Calculations on Lu2SiO5 in P21/c with HSE06 yield a calculated E_gap of 6.35 eV. As measured, Lu2SiO5 (C2/c) has an optical gap of 6.6 eV (8 K).